Crystal, Space group, Case, lab value, Method, Remark, Result
orthorhombic HfCoGa2, Cmcm, -, HfCoGa2 (I4mm): volume = 15.17 Å³/atom (diffraction), GGA-PBEsol, -, mean atomic volume 14.7 Å³/atom
trigonal CdGeGa2O5, P3m1, -, -, RPA@r²SCAN, -, E_form -1.41 eV atom⁻¹
KAuCdS2, P2/c, +1% uniaxial strain along [100], -, GGA-PBEsol, -, harmonic mean of the directional hole effective masses 0.897 m0; elastic strain energy 0.136 meV/atom; longitudinal stress in uniaxial tension (+) or compression (−) 0.231 GPa
tetragonal Ti8Ir3Cu5, P4mm, -, -, mBEEF, doubtful: it includes the strain energy of another functional's geometry, E_form -0.33 eV atom⁻¹
Hg4Se3S, Cm, -, -, HSE06+D3(BJ), "doubtful: the cells may differ in a second way, such as a distortion that only some of them made, so their differences needn't come from the stated change", reflectivity at 589 nm 25.77 %
Sn3Ge4Si3, Imm2, -, -, SevenNet-0 (machine-learned potential), -, mean atomic volume 26.0 Å³/atom
orthorhombic ordered In0.8Ga0.2As0.2Sb0.8, Imm2, "+1.6% biaxial strain in the (001) plane, other dimensions held", -, GGA-PBEsol, -, computed energy band gap 0.00 eV
monoclinic Sr2Y2O2S3, C2/m, -, -, MACE-MPA-0 (machine-learned potential), -, mean atomic volume 22.6 Å³/atom
triclinic C3Br6, P-1, -, -, optB86b-vdW, -, computed direct band gap 2.300 eV
trigonal HgSiS, P3m1, -, -, rev-vdW-DF2, -, E_form -0.12 eV atom⁻¹
U2Co3Al, P63/mmc, -, -, SevenNet-0 (machine-learned potential), -, wavenumber of the lowest-lying optical phonon at the Brillouin zone centre (negative if imaginary) 28.26 cm^-1
trigonal MgV2O6, P-31m, -, MgV2O6 (C2/m): formation enthalpy = -526.19 kcal/mol (298 K), HSE, -, E_form -2.43 eV atom⁻¹
orthorhombic TiMoAs2, Pmc2_1, -1% uniaxial strain along [001], -, SOGGA, -, mean atomic volume 15.9 Å³/atom
orthorhombic CoNiAu2Sn8, Fmmm, -, -, GGA-PBEsol, -, mean atomic volume 22.1 Å³/atom
rhombohedral Cu3TaS3Te, R3m, "+2% uniaxial strain along [1-100], other dimensions held", -, SCAN+rVV10, -, harmonic mean of the directional hole effective masses 0.661 m0
tetragonal V2PdAg, P4/mmm, -, -, DFT-LDA, -, E_form 0.09 eV atom⁻¹
trigonal InBNSb, P3m1, -, -, r²SCAN+rVV10, -, E_form 0.20 eV atom⁻¹
monoclinic HfSnPt2Se8, P2/m, +1.5% biaxial strain in the (001) plane, -, rev-vdW-DF2, -, elastic strain energy 3.546 meV/atom; mean in-plane stress σ∥ (positive = tensile) 1.611 GPa
orthorhombic Co2RhNi2Al5, Amm2, -, -, PET-OMat-S (machine-learned potential), -, wavenumber of the lowest-lying optical phonon at the Brillouin zone centre (negative if imaginary) 59.04 cm^-1
monoclinic Ba2NiI, P2_1/m, -, -, r²SCAN, -, density of states within about 0.2 eV of the Fermi energy 0.852 states/eV per atom
orthorhombic Na2ThF6, Immm, -, -, SevenNet-l3i5 (machine-learned potential), -, bulk elastic modulus 41 GPa
Cd8GaSi, P1, -, -, GGA-PBEsol, -, ρ 7.981 g/cm3; avg. NN distance rNN 2.812 Å; a 5.068 Å; b-axis length 6.102 Å; c-axis length 7.428 Å; Cd-site bond distance averaged over the first neighbor shell 3.078 Å
orthorhombic Mn3FeZn2Al2, Fmmm, -, -, GGA-PBEsol, -, mean atomic volume 12.6 Å³/atom
orthorhombic Co5Al7, Amm2, +3% shear strain between [100] and [010], -, HISS, -, computed energy band gap 0.00 eV